Calculated properties

a rock-salt ScN(001) slab [Fm-3m] (d<sub>slab</sub> = 11.2 Å) was studied in DFT-PBEsol, where its surface energy equals 1.4 J/m2.
RuCoGeSi [P2<sub>1</sub>] was studied in DFT-PBEsol, where its volume equals 13 Å³/atom.
A (001)-oriented surface of strontium nickel oxide SrNiO<sub>2</sub> [Cmcm] (d<sub>slab</sub> = 7.4 Å) was studied in r2SCAN+rVV10, where its largest spin moment on one atom equals 1.452 μB.
Within r2SCAN+rVV10, a sheet of alpha-Hg2MoO4 [C2/c] (2 layers) is found to have an ionization energy of 7.1 eV.
Within DFT-HSE06, the (110) surface of YPtSb [F-43m] (11.5 Å film) (remark: doubtful: the step to a band edge, which was taken from another method's bands, may not hold here) is found to have a work function of 3.7 eV.
Within DFT-r2SCAN, SnSiO4 [Cmmm] is found to have a lattice constant a of 6.255 Å, a lattice constant b of 6.427 Å, a lattice constant c of 2.950 Å, a density of 5.903 g/cm³, a mean distance to the nearest neighbour of 1.834 Å and a mean distance from Sn to its 6 nearest neighbours of 2.035 Å.
A neutral missing Ag atom in cesium silver fluoride CsAgF<sub>3</sub> [I4/mcm] (30-atom host supercell) was studied in DFT (LDA), where its density of states within about 0.4 eV of the Fermi level equals 0.247 states/eV per atom.
In2GaAlAs3P [Cm] was studied in DFT-PBEsol, where its calculated band gap equals 0.4 eV.
Within rSCAN, Pt at the Ru position (site 3 of 5) in intermetallic ReRu [P3m1] (20% Pt-doped) is found to have a density of states within about 0.4 eV of the Fermi level of 0.779 states/eV per atom.
The neutral Cu interstitial in HfGeZrTiO<sub>8</sub> [C2] (24-atom host supercell) was studied in DFT-PBEsol (remark: doubtful: it relaxed to a cell whose proportions differ from the given one's by over 8%), where its net spin moment of the cell equals 1.002 μB and its largest spin moment on one atom equals 0.540 μB.
As measured, Ni3Sn2S2 (R-3m) has a = 5.471, c = 13.209 Å (powder neutron diffraction at room temperature). Within DFT-PBEsol, shandite-type Ni3Sn2S2 [R-3m] is found to have a lattice constant a of 5.421 Å and a lattice constant c of 13.04 Å.
When KCl (Fm-3m) is measured, the volume is 31.15 Å³/atom (diffraction). B1 KCl was studied in MACE-MPA-0+D3(BJ) (machine-learned potential), where its volume equals 31 Å³/atom.
In experiments on SnS (Pnma), the electron affinity is 3.65 eV (single crystal, 300 K, XPS and IPES). an α-SnS(010) slab (d<sub>slab</sub> = 4.0 Å) was studied in DFT-PBE, where its electron affinity equals 3.8 eV.
A neutral Te vacancy (site 1 of 3) in Mo2SeTe3 [P3m1] (24-atom cell, from the pure elements) was studied in SevenNet-0 (machine-learned potential) (remark: doubtful: it includes the strain energy of another functional's geometry), where its defect formation energy equals 2.0 eV.
Te substituting for P (site 1 of 2) in Mn2P [P-62m] (1 in 9) was studied in DFT-PBE, where its lattice constant a equals 6.164 Å, its lattice constant c equals 3.291 Å, its mean distance from the doped site to its 9 nearest neighbours equals 2.596 Å and its change in volume per atom equals 4.093 %.
Within GFN1-xTB (tight binding), the neutral vacancy (site 1 of 2) in 4H-Ge (supercell size: 32 atoms, reference: pure elements) is found to have a defect formation energy of 0.8 eV.